Computed values

Task: estimate the r2SCAN+rVV10 result for Ba2HoInSe5 (Cmc21).
Answer: mass per unit volume 5.90 g/cc and decomposition energy ΔE_d (compound minus competing phases) -8 meV per atom

Task: estimate the r2SCAN result for Hf5As4 (P-3m1).
Answer: bulk elastic modulus 128 GPa

Q: What does r2SCAN give for In8Zn6PbSe20 (I-4, No. 82)?
A: The shear modulus is 19 GPa and the E is 48 GPa.

Task: estimate the learned potential, on a structure that it relaxed and DFT didn't result for the (0001) NbTaS3 surface (P6322, No. 182) (slab: large).
Answer: H adsorption energy from a machine-learned potential (geometry optimized with that potential, not DFT) -0.72 eV, N adsorption energy from a machine-learned potential (geometry optimized with that potential, not DFT) -1.01 eV and MLIP-predicted adsorption energy difference (H minus N) at the MLIP-optimized geometry without DFT reoptimization 0.29 eV

Q: What does r2SCAN give for GaZn4Rh4V (Amm2, No. 38)?
A: The formation enthalpy is -0.45 eV atom⁻¹.

Task: estimate the r2SCAN+rVV10 result for Hg10MgEuSe4S8 (P1, No. 1).
Answer: shear modulus 12 GPa and E 32 GPa

Task: estimate the r2SCAN+rVV10 result for the (100) Rh2AlS4 surface (C2/m, No. 12).
Answer: vacuum work function 5.98 eV

Q: What does r2SCAN give for the (211) Ga2S3 surface (I41/amd, No. 141)?
A: The surface energy per unit area is 0.34 J/m2.

Task: estimate the r2SCAN result for PtPdBa2 (P-3m1, No. 164).
Answer: shear modulus 17 GPa and E 45 GPa

Q: What does r2SCAN+rVV10 give for Sn2HgLi2F12 (P312, No. 149)?
A: The shear modulus is 24 GPa and the E is 64 GPa.

Task: estimate the r2SCAN result for the (001) Sn3Na2O7 surface (P-1, No. 2).
Answer: surface energy per unit area 0.41 J/m2

Q: What does r2SCAN give for HfCuKTeSe2 (C2/m, No. 12)?
A: The mass per unit volume is 5.90 g/cc, the decomposition energy ΔE_d (compound minus competing phases) is 17 meV per atom and the atomisation energy per atom is 4.23 eV atom⁻¹.

Q: What does HSE06 give for ZnTe (Pa-3, No. 205)?
A: The computed minimum direct band gap is 1.31 eV and the computed E_g (with SOC) is 1.03 eV.
In the lab, ZnTe (F-43m) shows a band gap of 2.26 eV. In the lab, ZnTe (sphalerite, F-43m) shows a band gap of 2.2 eV.

Task: estimate the r2SCAN result for Sm2Te3O12 (P-3m1, No. 164).
Answer: cell volume per atom 16.3 Å³ per atom

Task: estimate the PBEsol result for Ti2Ir3Ga (C2/m).
Answer: formation enthalpy -0.80 eV atom⁻¹

Q: What does r2SCAN give for VZn4Mg11Se16 (I4/mmm, No. 139)?
A: The formation enthalpy is -1.19 eV atom⁻¹.

Q: What does r2SCAN give for the (01-15) Ti2ScN2 surface (R-3m, No. 166)?
A: The vacuum work function is 3.45 eV.

Task: estimate the r2SCAN result for the (001) Al3CuSi2O10 surface (Pca21, No. 29) (on: anion).
Answer: H adsorption energy at an anion site -2.03 eV

Task: estimate the r2SCAN result for W4Rb4O13 (Cmcm, No. 63).
Answer: formation enthalpy -2.23 eV atom⁻¹

Q: What does HSE06 give for K2Mo3S4 (R-3)?
A: The computed VBM–CBM gap is 0.86 eV.

Q: What does r2SCAN+D4 give for Ta2Se (P4/nmm, No. 129)?
A: The bulk elastic modulus is 79 GPa.

Task: estimate the HSE06 result for Hf13Zn14CuO42 (P1, No. 1).
Answer: cell volume per atom 11.5 Å³ per atom

Q: What does r2SCAN give for VTi4N5 (P63/mmc, No. 194)?
A: The cell volume per atom is 9.3 Å³ per atom.

Q: What does r2SCAN give for interstitial He in CaPd2O5 (Cmcm) (remark: in a cell of 32 atoms)?
A: The binding energy (BE) of one additional He atom is -0.85 eV and the change in cell volume induced by one extra helium atom is 7.5 Å³.